rVV10 predicts that monoclinic C4O6 (#14) has an average distance from the O site to its first coordination shell of 1.352 angstrom. r²SCAN predicts that hexagonal KIO3 (#173) (remark: without LO-TO splitting) has a maximum zone-center phonon frequency (no LO-TO splitting) of 826 cm^-1. PBEsol+DMFT predicts that cubic nickel zinc carbide (Ni3ZnC) (#221) (ε_biax = -0.8% in the (001) plane) has a maximum long-time d-shell magnetic moment in the paramagnetic phase of 0.093 μB, a largest instantaneous d-shell magnetic moment of 1.019 μB and a m*/m_band of 1.309. LDA gives trigonal Ge2Te3 (#162) an average volume per atom of 27.5 Å^3/atom. HSE gives Ga4PNSb2 (Pmm2) a computed band gap of 0.00 eV. r²SCAN predicts that rhombohedral ruthenium copper bismuth oxide (RuCuBi2O6) (#146) (at a pressure of 2 GPa) (remark: not the ground state) has a lowest q = 0 optical phonon frequency ν_opt (minus sign if imaginary) of 88.98 cm^-1. GGA-PBEsol predicts that monoclinic CsKWO2F4 (#8) (+3% biaxial (001) strain at constant perpendicular cell length) has an E(ε) − E(0) of 3.918 meV per atom and a direction-averaged in-plane stress σip (positive for tension) of 1.024 GPa. PBEsol+DMFT gives Zr2TiAu (P42/mmc) a computed band gap of 0.00 eV. HSE predicts that orthorhombic chromium carbide (Cr3C) (#71) has a computed band gap of 0.00 eV. DSH predicts that orthorhombic sodium indium phosphide (Na3InP2) (#72) (ε_biax = -2% in the (001) plane) has a computed band gap of 1.85 eV. Measurements on unstrained Na3InP2 (P21/c) find a band gap of 1.37 eV (powder, UV-Vis reflectance). GGA-PBEsol gives orthorhombic La4AsTe3 (#65) (remark: without LO-TO splitting) a maximum zone-center phonon frequency (no LO-TO splitting) of 171 cm^-1. GGA-PBEsol gives monoclinic cesium rubidium copper phosphide (Cs3RbCu2P2) (#6) (ε_biax = -3.6% in the (100) plane) (remark: doubtful) an average high-frequency dielectric constant of 7.384 and a polarization-averaged long-wavelength refractive index of 2.717.